crystal; symmetry; case; method; result; lab value
K8Bi7SbO24; R3; -; hybrid DFT (HSE06); "calculated band gap including spin-orbit coupling 2.85 eV; calculated density 5.62 g/cm^3; energy above the convex hull of competing phases 1 meV/atom"; -
Ba4Ce2BiNbO12; R-3; -; hybrid DFT (HSE06); calculated band gap including spin-orbit coupling 2.47 eV; -
PbHf15O32; P1; -; hybrid DFT (HSE06); calculated band gap including spin-orbit coupling 3.95 eV; -
AgAu3Sc4O8; P6_3/mmc; -; hybrid DFT (HSE06); calculated band gap including spin-orbit coupling 2.79 eV; -
Mg7Cd8Zn16SnTe32; P-42m; -; hybrid DFT (HSE06); "calculated band gap including spin-orbit coupling 1.04 eV; calculated density 5.11 g/cm^3; energy above the convex hull of competing phases 30 meV/atom"; -
Ca6La5AuGa18O6S36; P1; -; hybrid DFT (HSE06); "calculated band gap including spin-orbit coupling 1.88 eV; calculated density 3.80 g/cm^3; energy above the convex hull of competing phases 24 meV/atom"; -
AgCu3In4Te8; P1; -; hybrid DFT (HSE06); calculated band gap including spin-orbit coupling 0.75 eV; -
Sc2TaNbSi4O16; P-4m2; -; hybrid DFT (HSE06); calculated band gap including spin-orbit coupling 4.49 eV; -
(NO2)8(IF6)(PF6)7; Cmmm; -; HSE06+D3; "calculated band gap including spin-orbit coupling 3.24 eV; calculated density 2.64 g/cm^3; energy above the convex hull of competing phases 17 meV/atom"; -
Cu4Ga3AlTe8; C2; -; hybrid DFT (HSE06); calculated band gap including spin-orbit coupling 1.22 eV; CuAl0.25Ga0.75Te2 (alloy, I-42d): band gap 1.34 eV (nanostructure)
Tl32BiO3(PO4)(P2O7)7; P3m1; -; hybrid DFT (HSE06); calculated band gap including spin-orbit coupling 2.17 eV; -
Hf4As8O27; P1; -; hybrid DFT (HSE06); calculated band gap including spin-orbit coupling 4.32 eV; -
Ge15OsO32; C2; -; r2SCANh; "calculated band gap including spin-orbit coupling 1.62 eV; calculated density 6.78 g/cm^3; energy above the convex hull of competing phases 49 meV/atom"; -
Cu4CdZnGe2O8; P2/c; -; HSEsol; "calculated band gap including spin-orbit coupling 1.92 eV; calculated density 6.41 g/cm^3; energy above the convex hull of competing phases 22 meV/atom"; -
Nb11Mo6ReO48; P1; -; hybrid DFT (HSE06); "calculated band gap including spin-orbit coupling 1.24 eV; calculated density 4.62 g/cm^3; energy above the convex hull of competing phases 19 meV/atom"; -
TlSr16Bi8Sc6RhO48; P-1; -; r2SCANh; "calculated band gap including spin-orbit coupling 1.86 eV; calculated density 6.68 g/cm^3; energy above the convex hull of competing phases 7 meV/atom"; -
Tl2Sr11Zn23O36; P1; -; hybrid DFT (HSE06); "calculated band gap including spin-orbit coupling 2.16 eV; calculated density 6.31 g/cm^3; energy above the convex hull of competing phases 71 meV/atom"; -
PdHf15O32; P1; -; hybrid DFT (HSE06); calculated band gap including spin-orbit coupling 3.28 eV; -
SrO2; Immm; -; hybrid DFT (HSE06); calculated band gap including spin-orbit coupling 4.25 eV; -
K7AgCrV8Te7O48; P3; -; hybrid DFT (HSE06); calculated band gap including spin-orbit coupling 2.32 eV; -
La16Ni7CrO24F16; P-1; -; r2SCAN+U; calculated band gap including spin-orbit coupling 2.01 eV; -
AgAl27Sn14Te14; P1; -; HSEsol; "calculated band gap including spin-orbit coupling 0.72 eV; calculated density 4.35 g/cm^3; energy above the convex hull of competing phases 103 meV/atom"; -
HgW7Si14N28; P-6; -; hybrid DFT (HSE06); calculated band gap including spin-orbit coupling 2.65 eV; -
MgAl6GeP8; Pm; -; hybrid DFT (HSE06); calculated band gap including spin-orbit coupling 2.15 eV; -
Ti16Sn3TeO40; P1; -; r2SCANh; "calculated band gap including spin-orbit coupling 2.30 eV; calculated density 4.85 g/cm^3; energy above the convex hull of competing phases 45 meV/atom"; -
HfW3Cl10; C2/m; gap: G0W0, wavelength: 589, thickness: 500; G0W0 from r2SCAN (with r2SCAN's spin-orbit coupling added); "calculated band gap including spin-orbit coupling 4.72 eV; calculated offset of the smallest direct gap above the band gap in the presence of spin-orbit interaction 0.02 eV"; -
Sr15HgSn8O32; Pm; -; r2SCANh; "calculated band gap including spin-orbit coupling 3.66 eV; calculated density 5.99 g/cm^3; energy above the convex hull of competing phases 28 meV/atom"; -
TlAg16Al7B8Se32; P-4; -; r2SCANh; "calculated band gap including spin-orbit coupling 1.93 eV; calculated density 5.58 g/cm^3; energy above the convex hull of competing phases 35 meV/atom"; -
Y2Bi12SnRuO24; R-3; -; hybrid DFT (HSE06); calculated band gap including spin-orbit coupling 1.88 eV; -
ZnGa14GeN16; P-42m; -; r2SCANh; "calculated band gap including spin-orbit coupling 2.87 eV; calculated density 6.16 g/cm^3; energy above the convex hull of competing phases 11 meV/atom"; -
Ba16CuAl6NbSb8S40; Cm; -; HSEsol; "calculated band gap including spin-orbit coupling 1.50 eV; calculated density 4.19 g/cm^3; energy above the convex hull of competing phases 22 meV/atom"; -
Na20Ag4Ge7RuSe28; P1; -; HSEsol; "calculated band gap including spin-orbit coupling 1.51 eV; calculated density 4.09 g/cm^3; energy above the convex hull of competing phases 42 meV/atom"; -